Simulation summary

compound & space group & case & theory & remark & EA [eV] & observed \\
\hline
AgCl & - & (001) film, about 11 Å thick, with Na for the outermost Ag & HSE06@PBE & - & 2.69 & - \\
ordered Ge$_{0.25}$Si$_{0.75}$ (010) & P2$_1$/m, #11 & 7.8 Å film, hydrogen-capped & RPBE & - & 3.10 & - \\
MoS2 & - & sheet & HSE03 & - & 4.26 & - \\
SiO2 & - & (0001) film, about 7 Å thick, with S for the outermost O & PBEsol & - & 4.28 & - \\
SrAl$_2$Si$_2$ (10$\bar{1}$1) & P$\bar{3}$m1, #164 & 6.5 Å film & PBE+D3 & - & 4.04 & - \\
brucite H$_2$MgO$_2$ & P$\bar{3}$m1, #164 & sheet, 4 layers & LDA & - & 0.64 & - \\
CuPt-ordered GaP$_{0.5}$As$_{0.5}$ (11$\bar{2}$0) & - & 7.8 Å film & WC & - & 4.12 & - \\
NiClI & R3m, #160 & sheet, 2 layers & r2SCAN+rVV10 & doubtful & 4.47 & - \\
HfO2 & - & (100) film, about 7 Å thick & PBEsol & - & 2.03 & - \\
beta-TaNO (010) & - & 10.1 Å film & HSE06@PBE & - & 2.27 & - \\
rock-salt NaBr & Fm-3m & (001) surface, 14.8 Å film & r2SCAN & - & 1.57 & NaBr (Fm-3m): electron affinity 0.4 eV (experimental parameter quoted from the review by Poole et al.) \\
LaY$_2$LuO$_6$ (11$\bar{2}$0) & P3m1, #156 & 3.7 Å film & HSE06@PBE & - & 1.45 & - \\
CdI2-type magnesium diiodide & P$\bar{3}$m1, #164 & sheet, 3 layers & r2SCAN & - & 2.50 & - \\
Zn$_2$PI (11$\bar{2}$0) & R3m, #160 & 4.0 Å film & PBE & - & 3.18 & - \\
Ga$_2$InP$_2$As (010) & Imm2, #44 & 12.0 Å film & PBEsol & - & 4.47 & - \\
BeZn$_2$S$_2$Te (010) & Imm2, #44 & 5.9 Å film & PBE & - & 3.97 & - \\
α-divanadium pentoxide & Pmmn, #59 & sheet, 2 layers & r2SCAN+D3(BJ) & - & 6.86 & V2O5 (Pmmn): electron affinity 6.46 eV \\
zincblende Si$_{0.5}$Ge$_{0.5}$ (110) & - & 9.9 Å film, hydrogen-capped & PBE & - & 3.44 & - \\
strontium magnesium tetrafluoride (010) & Cmc2$_1$, #36 & 7.4 Å film & PBE0@PBE & - & 1.08 & - \\
Hg$_2$ZnTe$_3$ (010) & Imm2, #44 & 6.9 Å film & HSE06 & - & 3.76 & - \\
CdHgZn$_3$S$_5$ (11$\bar{2}$0) & R3m, #160 & 5.9 Å film & PBEsol & - & 4.13 & - \\
2H-SnS2 & P-3m1 & sheet, 2 layers & PBE+D3(BJ) & - & 5.20 & SnS2 (P-3m1): electron affinity 4.2 eV \\
sodium metatantalate (100) & Cmcm, #63 & 14.4 Å film & PBEsol & - & 3.53 & - \\
ordered Cd$_{0.5}$Hg$_{0.5}$Te (11$\bar{2}$0) & P3m1, #156 & 9.2 Å film & PBEsol & - & 4.05 & - \\